PET-OMat-S (machine-learned potential) gives ScRu3B2 (P6/mmm) a bulk modulus of 230 GPa.
PET-OMat-S (machine-learned potential) gives LaYPd₄Al₂ intermetallic (P6̄m2) a lowest optical phonon at the zone centre (negative if imaginary) of 62.08 cm⁻¹.
bond-order (force field) gives Cd5Se3Te2 (R3m) (+0.75% uniaxial strain along [0001]) a volume of 30 Å³/atom.
r²SCANh predicts that ScAl2GaN4 (Pmm2) has a calculated smallest direct gap of 3.800 eV.
rVV10 predicts that C2F6O3 (P-1) (at 3 GPa) has a calculated band gap of 4.3 eV.
GGA-PBEsol predicts that VRuIr₂O₈ (vanadium ruthenium iridium oxide) (Immm) (remark: doubtful) has a bulk modulus of 285 GPa.
MACE-MPA-0 (machine-learned potential) predicts that YHfCu₄Al₂ intermetallic (P6̄m2) has a lowest optical phonon at the zone centre (negative if imaginary) of 83.14 cm⁻¹.
GGA-PBEsol gives LiSi₂Sb₃ (Imm2) a bulk modulus of 37 GPa.
PET-OMat-S (machine-learned potential) predicts that AlVO4 (F-43m) has a longitudinal speed of sound in a polycrystal of 8.471 km/s, a transverse speed of sound in a polycrystal of 3.734 km/s and an elastic Debye temperature of 449.2 K.
r2SCAN meta-GGA gives SrBaSb₂O₄Cl₂ (Amm2) a calculated band gap of 3.4 eV.
When GeO2 (P42/mnm) is measured, the volume is 9.26 Å³/atom (diffraction). SOGGA predicts that GeO₂ (Ama2) has a volume of 16 Å³/atom.
Experiment gives FeNi3 (Cu3Au type, Pm-3m) a saturation moment per atom of 1.2 μB (ordered, approximate). PBEsol+SOC gives FeNi₃ intermetallic (I4/mmm) a magnetic moment of 1.1 μB/atom.
SOGGA predicts that Li6PO5Cl (F-43m) has a volume of 11 Å³/atom.
rigid-ion Morse (force field) gives alpha-SrSiO₃ (+0.8% biaxial strain parallel to (100)) a lowest optical phonon at the zone centre (negative if imaginary) of 64.02 cm⁻¹.
GAM gives chalcopyrite CdGeAs₂ ([110] axis strained uniaxially by -3%) a volume of 27 Å³/atom.
TM gives WV₃C₄ (tungsten vanadium carbide) (Pmm2) a volume of 9 Å³/atom.